With r²SCAN, we obtain for RuO₂ (I4₁/amd) a ΔEf of -1.0 eV atom⁻¹. Experimentally, RuO2 (P42/mnm) has a formation enthalpy of -305.1 kJ/mol, or -1.054 eV/atom (298 K, Kubaschewski thermochemical tables).

With PET-MAD-S 1.6 (machine-learned potential), we obtain for Hg3Se2 (P-421m) a ΔEf of -0.1 eV atom⁻¹.

With r²SCAN, we obtain for BaSnZr2O6 (Pmm2) a ΔEf of -3.1 eV atom⁻¹.

Calculations on Al₂TaSbO₈ (Cm) with GGA-PBE (remark: doubtful: it includes the strain energy of another functional's geometry) yield a ΔEf of -2.5 eV atom⁻¹.

Calculations on delta-Pd₂Al₃ with GGA-PBE (remark: doubtful: it includes the strain energy of another functional's geometry) yield a ΔEf of -0.8 eV atom⁻¹.

With GGA-PBEsol, we obtain for KCrAs₂O₇ (C2) a ΔEf of -1.5 eV atom⁻¹.

With MACE-MPA-0 (machine-learned potential), we obtain for LaNiInGa (Cmmm) a ΔEf of -0.5 eV atom⁻¹.

With PET-OMAD-S (machine-learned potential), we obtain for PtGe₂ (P6/mmm) a ΔEf of 0.2 eV atom⁻¹.

With r²SCAN, we obtain for Zr₅SiN₈ (I4̄) (remark: doubtful: it includes the strain energy of another functional's geometry) a ΔEf of -1.6 eV atom⁻¹.

With GGA-PBEsol, we obtain for orthorhombic CsSnBr3 (Pnma) a ΔEf of -1.4 eV atom⁻¹.

With PET-MAD-S 1.6 (machine-learned potential), we obtain for CuGa₂SnN₄ (P6̄m2) a ΔEf of 0.1 eV atom⁻¹.

With PET-OMat-S (machine-learned potential), we obtain for PdCoB₂ (I4̄m2) a ΔEf of -0.1 eV atom⁻¹.

Calculations on SnSiO4 (C2) with rSCAN (remark: doubtful: it includes the strain energy of another functional's geometry) yield a ΔEf of -2.3 eV atom⁻¹.

With r²SCAN, we obtain for CoNi₃GeSi₃ (Pm) a ΔEf of -0.4 eV atom⁻¹.

With GGA-PBE, we obtain for In3GaTe4 (Cmmm) (remark: doubtful: it includes the strain energy of another functional's geometry) a ΔEf of -0.3 eV atom⁻¹.

Calculations on BaCaNb₂O₆ (Pmm2) with MACE-MPA-0 (machine-learned potential) yield a ΔEf of -2.9 eV atom⁻¹.

With MACE-MPA-0 (machine-learned potential), we obtain for Ca₂ZrSnO₆ (P4/mmm) a ΔEf of -2.7 eV atom⁻¹.

With GGA-PBEsol, we obtain for CaZn₂O₃ (P3m1) a ΔEf of -1.9 eV atom⁻¹.

Calculations on NaTi₆Mn₂O₁₃ (R3̄) with PBE+U yield a ΔEf of -3.0 eV atom⁻¹.

With GGA-PBEsol, we obtain for IrPdNi₂Si₄ (Pm) a ΔEf of -0.6 eV atom⁻¹.

With GGA-PBE, we obtain for HfNiGe₂ (Pmc2₁) a ΔEf of -0.3 eV atom⁻¹.

Calculations on SnSrNb₂O₆ (P4/mmm) with GGA-PBE yield a ΔEf of -2.4 eV atom⁻¹.

With MS2, we obtain for W₂Re₂SSe₇ (P3m1) (remark: doubtful: it includes the strain energy of another functional's geometry) a ΔEf of -0.3 eV atom⁻¹.

Calculations on TaSi₃C₄ (P3m1) with SevenNet-0 (machine-learned potential) yield a ΔEf of -0.2 eV atom⁻¹.